Calculations on Li substituting for Ni in NiO in Fm-3m (12.5% Li) with r²SCAN (remark: not the ground state) yield a near-Fermi-level density of states (DOS, window half-width ≈ 0.4 eV) of 0.234 states/eV per atom, a spin polarization around the Fermi energy of 83.55 % and a total spin magnetic moment of the cell of 13 μB.
Calculations on a 2D form of alpha-germanium(II) selenide in No. 62 (4 layers) with LDA yield a calculated minimum direct band gap of 0.893 eV. Experimentally, GeSe (Pnma) has a smallest direct gap of 1.52 eV (nanostructure, 4 layers, diffuse reflectance).
Calculations on a (010)-oriented TiPtSi2 surface in No. 26 (9.4 Å film) with GGA-PBE yield a near-Fermi-level density of states (DOS, window half-width ≈ 0.2 eV) of 0.578 states/eV per atom.
With GGA-PBEsol, we obtain for the (11-20) surface of Si3CGe2 in P3m1 (3.6 Å film) a surface energy σ of 0.59 J/m^2.
Calculations on Sn replacing In (Sn(In)) in InGaO3 in No. 155 (1 in 8) with GGA-PBEsol yield a substitution energy of 0.62 eV.
Calculations on a neutral Ga-on-Al antisite (site 2 of 2) in GaAl2InO6 in R3 (40-atom cell) with r²SCAN yield a calculated width of the largest electronic gap close to E_F of 3.884 eV and a calculated energy gap between occupied and unoccupied states of 3.884 eV.
Calculations on Pt2Co3Ni3 in No. 12 with LDA (remark: doubtful) yield a magnetic moment of 0.97 μB per atom.
With GGA-PBE, we obtain for Cd replacing Ag (Cd(Ag)) (site 3 of 3) in dyscrasite (Ag3Sb) in No. 25 (16.7% Cd) a near-Fermi-level density of states (DOS, window half-width ≈ 0.4 eV) of 0.341 states/eV per atom.